Computed values

According to PBE, NbO4V (Imm2, No. 44) (remark: doubtful) has a density of states within about 0.2 eV of the Fermi level of 0.173 states/eV per atom, a spin polarisation near the Fermi level of 85.44 % and a largest spin moment on one atom of 1.604 μB.

According to PBE, GaNaSe2 (I-42d, No. 122) has a calculated band gap of 1.6 eV.

At the MACE-MPA-0 (machine-learned potential) level, calcite-type GaBO3 (R-3c) (+3% biaxial strain in the (0001) plane, other dimensions held) shows an energy relative to the unstrained cell of 24.66 meV/atom and a mean in-plane stress, positive in tension of 13.60 GPa.

According to PET-OMat-S (machine-learned potential), HfO8V2W (P2, No. 3) has a shear modulus (Hill average) of 49.96 GPa, a Young's modulus (Hill average) of 135.1 GPa, a Poisson's ratio (Hill average) of 0.352, a longitudinal speed of sound in a polycrystal of 5.881 km/s, a transverse speed of sound in a polycrystal of 2.811 km/s and an elastic Debye temperature of 400.7 K.

According to PBEsol, MoO6W (P4/nmm, No. 129) ((110) plane strained biaxially by +1%) has a volume of 14 Å³ per atom.

According to PBE, HfO6Pb2Zr (I4mm, No. 107) has a calculated smallest direct gap of 2.624 eV.

According to r2SCAN, ZnSbBiSe (P4/nmm) (at 3 GPa) has a volume of 24 Å³ per atom.

According to PBE+D3(BJ), 1T-hafnium disulfide (-1% [1-100] uniaxial strain) (remark: doubtful) has a mean electron mass of 0.52 electron masses.

At the PBEsol level, Mg4O8SiSn (F-43m, No. 216) shows a mean electron mass of 0.33 electron masses.

At the PBEsol level, CoGaNa2O4 (C2/m, No. 12) shows a bulk modulus of 137 GPa.

According to HSE06@PBE, Sn4Se5S3 (Cm) (+1% biaxial strain in the (010) plane) has a calculated smallest direct gap of 1.048 eV.

At the PBEsol level, sodium niobate (NaNbO3) (Amm2, No. 38) shows a volume of 12 Å³ per atom. Measurements on NaNbO3 (Pbcm) find a volume of 11.88 Å³/atom (diffraction).

At the PBEsol level, zinc-blende InP (F-43m) (-1.5% uniaxial strain along [110], other dimensions held) shows a mean distance to the nearest neighbour of 2.529 Å, a shortest distance from In to its first shell of neighbours of 2.529 Å and a longest distance from In to its first shell of neighbours of 2.537 Å.

According to LDA, FeMnNiPt (Pmmm, No. 47) ((001) plane strained biaxially by -1.2%) has a density of states within about 0.4 eV of the Fermi level of 1.136 states/eV per atom, a largest spin moment on one atom of 2.629 μB, an energy relative to the unstrained cell of 3.589 meV/atom and a mean in-plane stress, positive in tension of -4.057 GPa.

At the PBEsol level, AlCNbTi (P-3m1, No. 164) ((0001) plane strained biaxially by +0.75%) shows a density of states within about 0.2 eV of the Fermi level of 0.315 states/eV per atom, an energy relative to the unstrained cell of 1.405 meV/atom and a mean in-plane stress, positive in tension of 2.545 GPa.

At the revTPSS level, HfGeO4 (P-421m) (+2.4% biaxial strain in the (001) plane, other dimensions held) shows a hole mass (harmonic mean over directions) of 1.931 m_e, an energy relative to the unstrained cell of 16.34 meV/atom and a mean in-plane stress, positive in tension of 9.622 GPa.